First-principles data

Formula	Symmetry	Case	observed	Method	Remark	Result
ScSn2NbO6	R3	-	-	r2SCAN+rVV10	-	density ρ 4.79 g/cc; E_compound − E_competing phases 97 meV/atom; cohesive energy per atom 6.04 eV atom⁻¹
elpasolite Cl₆Cs₂NaSb	-	-	-	DFT-PBE	-	ΔH_f -1.60 eV atom⁻¹
CuO	P4₂/mmc	element: Cu	-	r2SCAN+U+V	-	mean Hubbard parameter U from r2SCAN linear-response calculations 7.09 eV; mean linear-response V (metal–ligand, r2SCAN) 0.78 eV
LaB3O6	Cc	-	-	hybrid DFT (HSE06)	-	theoretical energy band gap 7.23 eV
half-Heusler BiLaPt	-	-	-	r2SCAN+rVV10	-	ΔH_f -1.15 eV atom⁻¹
AlNbPt	Pnma	-	-	DFT (r2SCAN)	-	ΔH_f -0.76 eV atom⁻¹
KS₃Sb	Amm2	-	-	r2SCAN+rVV10	-	density ρ 2.89 g/cc; E_compound − E_competing phases 234 meV/atom; cohesive energy per atom 3.05 eV atom⁻¹
LuO₈P₂Tl	C2/m	-	-	hybrid DFT (HSE06)	-	theoretical direct band gap 4.06 eV; density ρ 5.92 g/cc; E_compound − E_competing phases 35 meV/atom
FeO₄Sb	Cm	-	FeO4Sb (rutile, P42/mnm): density = 6 g/cm³ (powder)	r2SCAN+U	-	density ρ 6.01 g/cc; E_compound − E_competing phases 10 meV/atom
Ti2RuAl	Fm-3m	-	-	DFT (r2SCAN)	-	ΔH_f -0.48 eV atom⁻¹
NiFeF6	P21/c	-	-	r2SCAN+U fit to orders	-	Curie–Weiss temperature Θ_CW from exchange parameters fitted to magnetic orderings -294 K
B₂Fe₂K₂O₇	P321	-	volume = 14.46 Å³/atom (93 K, diffraction)	DFT (r2SCAN)	-	volume per atom 14.6 Å^3/atom
AsBaRh	P2₁3	-	-	DFT (r2SCAN)	-	ΔH_f -1.03 eV atom⁻¹
CsCuSe₄Y₂	Cmcm	-	-	hybrid DFT (HSE06)	-	theoretical direct band gap 1.92 eV
Li₄O₅Te	I4/m	-	-	r2SCANh	-	theoretical energy band gap 4.49 eV
K2Ti(BO3)2	P-3m1	-	-	r2SCAN+rVV10	-	theoretical energy band gap 2.47 eV
CdHgO₂	C2/m	-	volume = 15.04 Å³/atom (diffraction)	HSE06+D3	-	volume per atom 15.1 Å^3/atom
CuF₆Pd	P1̄	-	-	DFT (r2SCAN)	-	ΔH_f -1.61 eV atom⁻¹
BaS₃V	Cmc2₁	-	-	DFT (r2SCAN)	the magnetic order is undecided	total magnetic moment per atom 0.00 μ_B/atom
C₄Mn₃Sb	C2/m	-	-	r2SCAN+rVV10	-	density ρ 4.68 g/cc; E_compound − E_competing phases 265 meV/atom; cohesive energy per atom 5.34 eV atom⁻¹; density of states at the Fermi level 0.36 per eV per atom
B₄RuSc	Cmmm	-	-	DFT-PBE	-	ΔH_f -0.62 eV atom⁻¹
Br₅CoCs₃	I4/mcm	-	-	DFT-PBE	-	ΔH_f -1.37 eV atom⁻¹
HfN₂Zn	P6₃mc	-	-	DFT (r2SCAN)	-	density ρ 9.36 g/cc; E_compound − E_competing phases -65 meV/atom; cohesive energy per atom 5.52 eV atom⁻¹
CoSi₂U	Cmcm	spin polarisation off	-	DFT (r2SCAN)	-	volume per atom 15.4 Å^3/atom
NiRh₂Ru₃	P6̄2m	-	-	DFT (r2SCAN)	-	volume per atom 13.1 Å^3/atom
Ra2Fe2OSe2F2	I4/mmm	-	-	DFT (r2SCAN)	-	max. atomic moment 3.30 Bohr magnetons; saturation magnetic polarisation J_s 0.00 T; FM stabilisation energy against the most favourable competing order -35 meV per magnetic atom
Fe₂O₄V	Cmmm	-	-	r2SCAN+U	-	density ρ 4.72 g/cc; E_compound − E_competing phases 119 meV/atom
BaF₄Zn	Cmc2₁	-	-	hybrid DFT (HSE06)	-	theoretical direct band gap 7.14 eV
Ba₂FeO₆Sb	R3̄m	-	-	DFT (r2SCAN)	-	volume per atom 14.1 Å^3/atom
Cs3CuO3	P-1	-	-	DFT (r2SCAN)	-	density ρ 5.31 g/cc; E_compound − E_competing phases 10 meV/atom; cohesive energy per atom 3.22 eV atom⁻¹
Cs2ThCl6	P-3m1	-	-	DFT (r2SCAN)	-	density ρ 3.82 g/cc; E_compound − E_competing phases -98 meV/atom; cohesive energy per atom 4.17 eV atom⁻¹
PRu₂	Fm3̄m	-	-	DFT (r2SCAN)	-	ΔH_f -0.36 eV atom⁻¹